Relaxed structures from a DFT study of anatase TiO2 (I41/amd) with Ce on 6.25% of the Ti sites (1.8×10²¹ cm⁻³); periodic array of neutral dopants, at the undoped r2SCAN lattice

They can include metastable forms, forms that only their symmetry keeps from distorting, and reference structures, such as a clean host or a free molecule. Many lattices were held, and may come from another functional.

A doped cell (CeTi15O32), relaxed in r2SCAN on the undoped crystal's lattice:
{"group": "I-4m2", "cell": {"a": 7.555, "c": 19.16}, "sites": [["Ce", "2b", 0, 0, 0.5], ["O", "4e", 0, 0, 0.1038], ["O", "4e", 0, 0, 0.3834], ["O", "4f", 0, 0.5, 0.1015], ["O", "4f", 0, 0.5, 0.6146], ["O", "8i", 0, 0.2496, 0.7334], ["O", "8i", 0, 0.2496, 0.021], ["O", "8i", 0, 0.2522, 0.2293], ["O", "8i", 0, 0.2681, 0.5305], ["O", "16j", 0.2472, 0.2522, 0.1473], ["Ti", "2a", 0, 0, 0], ["Ti", "4f", 0, 0.5, 0.5019], ["Ti", "8h", 0.2464, 0.2536, 0.25], ["Ti", "8i", 0, 0.2501, 0.1246], ["Ti", "8i", 0, 0.2547, 0.6331]]}
